| formula | space group | method | result | experiment |
|---|---|---|---|---|
| K2Pa2Te5 | Cmce | r2SCAN+rVV10 | mean Bader basin volume (K) 22.3 Å³; mean Bader basin volume (Pa) 22.6 Å³; mean Bader basin volume (Te) 43.0 Å³ | - |
| CoRh3As4 | Pm | r2SCAN | plasma frequency 3.08 eV; rms Fermi velocity 4.38 ×10⁵ m/s; resistivity times mean free path 24.2 ×10⁻¹⁶ Ω m²; lowest plasma frequency 2.14 eV; highest plasma frequency 4.02 eV; resistivity times mean free path along best axis 14.2 ×10⁻¹⁶ Ω m² | - |
| IK2LuO6 | Fm-3m | r2SCAN | mean Bader charge (K) 0.84 e; mean Bader charge (Lu) 2.26 e; mean Bader charge (I) 3.73 e; mean Bader charge (O) -1.28 e | - |
| Cl5InK4 | C2/m | r2SCAN+rVV10 | bulk over shear modulus 2.29; longitudinal sound speed 3.74 km/s; transverse sound speed 1.97 km/s; mean sound speed 2.20 km/s; Debye temperature 209 K; minimum lattice thermal conductivity 0.44 W/(m K) | - |
| C26H34N4O6S2 | P-1 | r2SCAN+rVV10 shifted to the HSE06 gap | refractive index at 589 nm (at 11° from c) 1.54; refractive index at 589 nm (at 31° from a) 1.82; refractive index at 589 nm (at 59° from b) 2.00 | - |
| AuIn2Pd5 | I4/mmm | r2SCAN | states at Fermi level with spin-orbit coupling 0.35 per eV per atom | - |
| SnGeP2 | Ima2 | r2SCAN | reflectance (450 nm) 61 %; reflectance (550 nm) 51 %; reflectance (633 nm) 50 %; reflectance (650 nm) 50 % | - |
| Lu2O6W | P212121 | r2SCAN | volume 12.4 Å³ per atom | Lu2O6W (P2/c): volume 11.96 Å³/atom (300 K, diffraction) |
| W2CrIr9 | P4/mmm | r2SCAN | field gradient Vzz (W) 0.24 ×10²¹ V/m²; field gradient's asymmetry (W) 0.00; field gradient Vzz (Cr) 0.86 ×10²¹ V/m²; field gradient's asymmetry (Cr) 0.00; quadrupole coupling size (Cr) 3.12 MHz; highest NQR line (Cr) 1.56 MHz | - |
| Cu3Sr2 | Cmcm | r2SCAN | unscreened plasma energy of free electrons 4.21 eV; least unscreened plasma energy over polarisations 3.71 eV; lowest plasmon 6.80 eV; plasmonic quality −ε1/ε2 at 633 nm 0.51; sunlight absorbed by an opaque piece 38 %; daylight through a 10 nm film 40 % | - |
| Hf2Ir4ScZn | R-3m | r2SCAN | interband ε2 (3 eV) 12; interband ε2 (5 eV) 17 | - |
| AlCoRh2 | Fm-3m | r2SCAN | formation energy -0.54 eV per atom | - |